DFT results

Compound & Symmetry & Case & Functional & Remark & Enthalpy of formation [eV per atom] & lab value \\
\hline
Ga₂Pd₂Sr & I4/mmm, tetragonal & - & MS2 & - & -0.70 & - \\
SnZrHf₂Se₈ & I4̄2m, tetragonal & - & AM05 & doubtful: it includes the strain energy of another functional's geometry & -0.88 & - \\
Ge2C3 & R-3m & - & PET-OMat-S (machine-learned potential) & doubtful: it includes the strain energy of another functional's geometry & 0.70 & - \\
Bi₂Pb₂Te₅ & Cm, monoclinic & - & DFT-PBE & doubtful: it includes the strain energy of another functional's geometry & -0.24 & Bi2Pb2Te5 (P-3m1): formation enthalpy = -225 kJ/mol \\
SnHfSr₂O₆ & P4/mmm, tetragonal & - & LAK & doubtful: it includes the strain energy of another functional's geometry & -3.14 & - \\
SrPbO3 & P3m1 & - & SCAN & doubtful: it includes the strain energy of another functional's geometry & -1.75 & SrPbO3 (Pnma): formation enthalpy = -949.4 kJ/mol (powder, 298.15 K, isoperibol solution calorimetry in 6M HCl) \\
SnSi7 & P-43m & - & DFT-PBE & - & 0.08 & - \\
GeO₂ & I4₁/amd, tetragonal & - & DFT-PBE & - & -1.56 & GeO2 (phase not stated): formation enthalpy = -580 kJ/mol (298 K) \\
TaW2Mo2C5 & P3m1 & P3m1 order with 7% unlike pairs & PET-MAD-S 1.6 (machine-learned potential) & - & -0.25 & - \\
LiNbCl3 & P63/mmc & - & DFT-PBEsol & - & -1.17 & - \\
HfNbSnO6 & Imm2 & - & MACE-MPA-0 (machine-learned potential) & - & -2.57 & - \\
BaMnO3 & P63mc & - & DFT-PBEsol & - & -2.38 & - \\